Simulation summary

Na16Tl4GeTe12 (I23, #197) / HSE06 / calculated smallest valence-to-conduction band separation at the same k-point: 1.17 eV / crystal density: 4.54 g/cc / energy above the convex hull of competing phases: 88 meV atom⁻¹
Ca3PdO4 (Cmce, #64) / HSE06 / calculated smallest valence-to-conduction band separation at the same k-point: 3.10 eV / calculated band gap including spin-orbit coupling: 3.04 eV
ordered Ba1.5Sr1.5Ag2Te7 (P-3, #147) / HSE06 / calculated smallest valence-to-conduction band separation at the same k-point: 1.12 eV
ScSbO4 (I41md, #109) / HSE06 / calculated smallest valence-to-conduction band separation at the same k-point: 3.03 eV
LiThSbO (P4/nmm, #129) / HSE06 / calculated smallest valence-to-conduction band separation at the same k-point: 0.83 eV
Ba2YVO6 (Fm-3m) / HSE06 / calculated smallest valence-to-conduction band separation at the same k-point: 2.89 eV
LiTiOF (Pc, #7) / r2SCAN / calculated smallest valence-to-conduction band separation at the same k-point: 0.61 eV
Lu4Pt3P4 (P-43m, #215) / HSE06 / calculated smallest valence-to-conduction band separation at the same k-point: 0.61 eV
Mn3H2F8 (C2/m, #12) / r²SCAN+U / calculated smallest valence-to-conduction band separation at the same k-point: 3.81 eV
2H-TaSe2 (P63/mmc, #194) / r2SCAN / calculated smallest valence-to-conduction band separation at the same k-point: 0.29 eV
Rb2Li2Mg3H3F7 (I4mm) / HSE06 / calculated smallest valence-to-conduction band separation at the same k-point: 7.48 eV / calculated band gap including spin-orbit coupling: 7.46 eV
NaAgSb2 (Pna21) / HSE06 / calculated smallest valence-to-conduction band separation at the same k-point: 1.09 eV / crystal density: 5.53 g/cc / energy above the convex hull of competing phases: 0 meV atom⁻¹
Sb4Te5Se (R-3m) / HSE06 / calculated smallest valence-to-conduction band separation at the same k-point: 0.38 eV
LaNbO4 (Cmc21, #36) / r²SCANh / calculated smallest valence-to-conduction band separation at the same k-point: 4.47 eV / calculated band gap including spin-orbit coupling: 4.28 eV / crystal density: 6.02 g/cc / energy above the convex hull of competing phases: 33 meV atom⁻¹; vs experiment: LaNbO4 (C2/c): optical gap = 4.35 eV (from a fit that allows for excitons, at an unstated temperature, by diffuse reflectance, on a powder); LaNbO4 (monoclinic fergusonite, C2/c): band gap = 4.35 eV (powder, UV-vis diffuse reflectance); LaNbO4 (monoclinic, C2/c): density = 5.906 g/cm³ (powder, X-ray density, XRD unit cell)
TmBO3 (R-3c, #167) / HSE06 (remark: 4f levels left out) / calculated smallest valence-to-conduction band separation at the same k-point: 7.43 eV
scheelite-type SrMoO4 (I41/a, #88) / HSE06 / calculated smallest valence-to-conduction band separation at the same k-point: 5.25 eV